We ran HISS on In3Ga2P2Sb3 (C2) (-1.6% biaxial strain in the (010) plane) and found that its calculated smallest direct gap is 1.363 eV, its energy relative to the unstrained cell is 4.538 meV/atom and its mean in-plane stress, positive in tension is -1.655 GPa.
When NaSbSe2 (R-3m, rhombohedral) (+1.5% biaxial strain in (11-20), no Poisson relaxation) is calculated with PBEsol, the lowest optical phonon at the zone centre (negative if imaginary) is 66.62 cm⁻¹.
We ran r2SCAN on KAuC2 (P4/mmm, tetragonal) and found that its volume is 23.5 Å³/atom.
We ran r²SCAN+D3(BJ)-ATM on Bi2Si2O7 (C2/m, monoclinic) (6 GPa) and found that its lowest optical phonon at the zone centre (negative if imaginary) is 64.05 cm⁻¹, its mean electronic relative permittivity is 4.062 and its long-wavelength refractive index (mean over directions) is 2.015.
When Ta4Re (R-3m, rhombohedral) is calculated with HSE03, the calculated band gap is 0.00 eV.
When Ag3SbO4 (P-43n, cubic) ([110] axis strained uniaxially by -2%) is calculated with HSE06, the volume is 15.8 Å³/atom.
We ran AM05 on LaAuZn2Ga (F222) and found that its volume is 19.3 Å³/atom.
As measured, unstrained LaGaO3 (Pnma) has a band gap of 4.4 eV. We ran BEEF-vdW on orthorhombic LaGaO3 (Pnma) (+2.4% shear strain between [100] and [010]) and found that its calculated band gap is 3.26 eV.
We ran PBEsol on CdSi (Cmcm, orthorhombic) and found that its energy of formation is 0.27 eV/atom.
When ZrNiGe2 (P4/nmm, tetragonal) is calculated with MACE-MPA-0 (machine-learned potential), the lowest optical phonon at the zone centre (negative if imaginary) is 93.77 cm⁻¹.
When CaCoSn (P4/nmm, tetragonal) is calculated with HSE06 (remark: without LO-TO splitting), the top optical phonon is 200 cm-1.
When Zr8Pt2AgAu (I4/mmm, tetragonal) (biaxial ε_∥ = -0.8%, (100) plane) is calculated with r2SCAN, the density of states within about 0.4 eV of the Fermi level is 0.590 states/eV per atom, the energy relative to the unstrained cell is 1.392 meV/atom and the mean in-plane stress, positive in tension is -1.376 GPa.
We ran DD-RSH-CAM on tetragonal KNbO3 ([001] axis strained uniaxially by -4.5%) and found that its calculated smallest direct gap is 4.439 eV.
Measurements on SbTeI (C2/m) find a volume of 34.63 Å³/atom (diffraction). When SbTeI (P3m1, trigonal) is calculated with LDA, the volume is 34.4 Å³/atom.
When SrIrZn2 (R3m, rhombohedral) is calculated with r2SCAN, the volume is 22.1 Å³/atom.
When Zn5S4Te (P3m1) is calculated with GW (G0W0@r²SCAN), the calculated band gap is 1.45 eV.
We ran PET-MAD-S 1.6 (machine-learned potential) on GaAl2B2As5 (R3m, rhombohedral) and found that its energy of formation is -0.19 eV/atom.
When ZnSiPSb (Cc, monoclinic) (biaxial ε_∥ = -1.5%, (001) plane) is calculated with PBEsol, the volume is 22.1 Å³/atom.
We ran r2SCAN on Mn6Ga2SnSi3 (Cmmm, orthorhombic) (remark: doubtful: it relaxed to a cell whose proportions differ from the given one's by over 8%) and found that its bulk modulus is 67 GPa.
When Pd7Hg (Fm-3m, cubic) is calculated with HSE06, the density of states within about 0.2 eV of the Fermi level is 1.160 states/eV per atom.
We ran r2SCAN on MgTiCu4In2 (P4/mmm) and found that its density is 7.562 g/cm³, its mean distance to the nearest neighbour is 2.687 Å, its lattice constant a is 4.418 Å, its lattice constant c is 6.256 Å and its mean distance from the Mg site to its 8 nearest neighbours is 2.747 Å.
When KRhS2 (P-3m1, trigonal) is calculated with PBEsol (remark: without LO-TO splitting), the top optical phonon is 325 cm-1.
When cubic Laves phase NdIr2 is calculated with HSE06, the density of states within about 0.4 eV of the Fermi level is 1.075 states/eV per atom, the spin polarisation near the Fermi level is 68.34 % and the largest spin moment on one atom is 3.446 μB.
We ran OFR2 on Ta2SiC (P63/mmc, hexagonal) and found that its density of states within about 0.2 eV of the Fermi level is 0.322 states/eV per atom.